Computed values

Formula & Space group & Theory & Mean atomic volume [Å³/atom] & experiment \\
\hline
InGa2AlSb3As & Cm, No. 8 & r²SCAN & 28.9 & - \\
TiCd & P4/nmm, No. 129 & PBE & 19.2 & volume = 18.88 Å³/atom (diffraction) \\
Tl3NbS2Se2 & Fmm2, No. 42 & PBE & 31.2 & - \\
BiSbS3 & R3m & PET-OMat-S+D3(BJ) (machine-learned potential) & 24.7 & - \\
Sb4Se3Te3 & Pm & PBE+D3(BJ) & 28.9 & - \\
HfTi3 & Imm2, No. 44 & PBEsol & 18.0 & - \\
IrNi2Cu & Pmmm, No. 47 & PBE & 12.2 & - \\
RbKBrI & P4/mmm, No. 123 & PET-OMat-S (machine-learned potential) & 45.3 & - \\
Ga4SbP3 & P-43m & PBE+D3 & 22.7 & - \\
Pb4SnS2Se3 & R-3m, No. 166 & PBE & 28.3 & - \\
L12 Au3Ni & Pm-3m & PBEsol & 15.7 & - \\
rhombohedral In2O3 & - & PBEsol & 12.7 & volume = 12.61 Å³/atom (diffraction) \\
TaPO5 & P4/nmm, No. 129 & r²SCAN & 11.9 & TaPO5 (P21/c): volume = 14.08 Å³/atom (diffraction) \\
TiNbGe4 & Amm2, No. 38 & PET-OMat-S (machine-learned potential) & 16.6 & - \\
Zr2Ti2NbN5 & C2/m, No. 12 & MACE-MPA-0 (machine-learned potential) & 11.0 & - \\
TaNbP2 & Imm2, No. 44 & PBE & 15.9 & - \\